{"compound": "CaLa2O6Ti", "space_group": "R-3, No. 148", "system": "constrained to the CaLa2ZrO6 lattice", "method": "r2SCAN", "median optical transition energy [eV]": 7.643}
{"compound": "Cd3MgTe4", "space_group": "I-42m, No. 121", "system": "(110) plane strained biaxially by +1.5%", "method": "HSE06", "calculated E_g (direct) [eV]": 1.772, "reciprocal of the direction-averaged inverse hole effective mass [m_e]": 0.293, "E_strained − E_unstrained [meV atom⁻¹]": 2.885, "average of the two in-plane principal stresses (tension taken as positive) [GPa]": 0.968}
{"compound": "CdHgSSe", "space_group": "P2221, No. 17", "method": "PBEsol", "average volume per atom [Å3/atom]": 26.9}
{"compound": "C2IKN2", "space_group": "C2/m, No. 12", "system": "+2% axial strain along [010] at fixed cross-section", "method": "HSE06", "calculated E_g (direct) [eV]": 6.088}
{"compound": "Ga4Al4Te3SeS4", "space_group": "P3m1", "system": "-4.5% uniaxial strain along [11-20]", "method": "PBEsol+D3(BJ)", "calculated E_g (direct) [eV]": 0.358}
{"compound": "CdHfO3", "space_group": "I4/mcm, No. 140", "method": "HSE06", "calculated E_g (direct) [eV]": 2.633}
{"compound": "As4Te5", "space_group": "P21/m, No. 11", "system": "at 2 GPa", "method": "r²SCAN+D3(BJ)", "average volume per atom [Å3/atom]": 29.9}
{"compound": "Cu2KRb3Sb2", "space_group": "Pm, No. 6", "method": "GLLB-SC", "calculated E_g (direct) [eV]": 2.835}
{"compound": "CoGeRuZr", "space_group": "P42/mmc, No. 131", "method": "RPA@PBEsol", "remark": "doubtful: it includes the strain energy of another functional's geometry", "ΔE relative to the F-43m configuration [meV atom⁻¹]": -21.83}
{"compound": "CGe14Si", "space_group": "P3m1, No. 156", "method": "TASK", "electronic density of states near the Fermi level (within about 0.4 eV) [states/eV per atom]": 0.043}
{"compound": "Ga3AlP2SbAs", "space_group": "P1", "system": "at 1 GPa", "method": "r2SCAN", "average volume per atom [Å3/atom]": 22.6}
{"compound": "CoGaU", "space_group": "P-62m, No. 189", "method": "GAM", "remark": "doubtful", "magnetization M [μB/atom]": 0.62, "experiment": "saturation moment per atom = 0.2167 μB (spontaneous magnetization)"}
{"compound": "CoNi5Pt2", "space_group": "I4/mmm, No. 139", "system": "-1.5% axial strain in the [001] direction", "method": "OFR2", "calculated energy band gap [eV]": 0.00}
{"compound": "C16H4F6P2O2", "space_group": "P-1, No. 2", "method": "HSE06+D3", "calculated E_g (direct) [eV]": 2.339}
{"compound": "Cd3PbS2Te2", "space_group": "Pm", "method": "rSCAN", "remark": "doubtful: it includes the strain energy of another functional's geometry", "formation enthalpy [eV/atom]": -0.50}
{"compound": "wurtzite CdS", "system": "input structure: wurtzite (B4)", "method": "HSE06", "calculated energy band gap [eV]": 2.29, "experiment": "band gap = 2.45 eV (wurtzite)"}